compound, space group, case, experimental value, method, remark, result
Cu2Yb, Fd-3m, -, -, DFT-PBEsol, -, softest optical mode frequency at q = 0 (negative if unstable) 74.85 cm-1
CoFe4Pd3, P4/mmm, -, -, PET-OMat-S (machine-learned potential), -, C44 92.72 GPa; ν (Hill average) 0.319; longitudinal sound velocity v_l (polycrystalline) 5.037 km/s; transverse wave speed c_T in a polycrystalline solid 2.595 km/s; θ_D from the mean sound velocity 365.7 K
Co3Pt2Ni3, R3m, -, -, PET-OMat-S (machine-learned potential), -, E_f 0.02 eV per atom
Fe2InSi, P4/mmm, spins ferromagnetic, -, DFT-PBEsol, -, a 2.817 Å; c lattice constant 6.370 Å; crystallographic density D_x 8.364 g/cm^3; ⟨d_NN⟩ 2.464 Å
kiddcreekite Cu6S8SnW, -, -, -, MACE-MPA-0 (machine-learned potential), -, softest optical mode frequency at q = 0 (negative if unstable) 55.96 cm-1
L10 FeNi, -, -1.5% uniaxial strain along [100], "unstrained Fe0.5Ni0.5 (alloy, Fm-3m): saturation moment per atom 1.69 μB (experimental value quoted from Swartzendruber et al.)", DFT-r2SCAN, not the ground state, total magnetic moment per atom 0.08 Bohr magnetons per atom
As2GaIn5Sb4, Pm, "+1% uniaxial strain along [010], other dimensions held", -, DFT-r2SCAN, -, "total energy per atom referenced to zero strain 0.785 meV per atom; σ (uniaxial, tension positive) 0.927 GPa"
INaO2Sr2, R-3m, -, -, DFT-PBEsol, -, direction-averaged hole mass m_h (harmonic mean) 0.562 m0; G_VRH 10.56 GPa; polycrystalline Young's modulus (Hill) 29.39 GPa; C11 79.89 GPa; C12 33.04 GPa
Cu2HgS4Si, I-42m, at 8 GPa, "Cu2HgS4Si (orthorhombic, Pmn21) at ambient pressure: density 5.2271 g/cm³ (X-ray density)", DFT-HSE06, -, a 5.339 Å; c lattice constant 10.03 Å; crystallographic density D_x 5.625 g/cm^3; ⟨d_NN⟩ 2.188 Å; d_min(Hg–first shell) 2.498 Å; distance from mercury to the furthest atom in its first coordination sphere 2.498 Å
IrNiPd4, Amm2, -, -, DFT-PBEsol, doubtful: two programs disagree under PBEsol, total magnetic moment per atom 0.32 Bohr magnetons per atom
FeGaHfPd, F-43m, -, -, DFT-HSE06, not the ground state; without LO-TO splitting, top zone-centre optical mode 175 cm-1
CuLiO4Sr2, P4/mmm, -, -, vdW-DF2, -, mean atomic volume 14.1 Å3/atom
calcium nickel nitride, P4/mmm, +1.6% uniaxial strain along [001], -, MACE-MPA-0 (machine-learned potential), -, "total energy per atom referenced to zero strain 5.261 meV per atom; σ (uniaxial, tension positive) 6.957 GPa"
C2HfN5Nb6, Imm2, at 8 GPa, -, DFT-HSE06, -, calculated E_gap 0.00 eV
La3CP, Cmcm, -, -, r2SCAN+SOC, -, "near-Fermi-level density of states (DOS, window half-width ≈ 0.2 eV) 0.859 states/eV per atom"
As2FeHf4Zr2, Amm2, -, -, DFT-r2SCAN, -, distance from zirconium to the furthest atom in its first coordination sphere 2.555 Å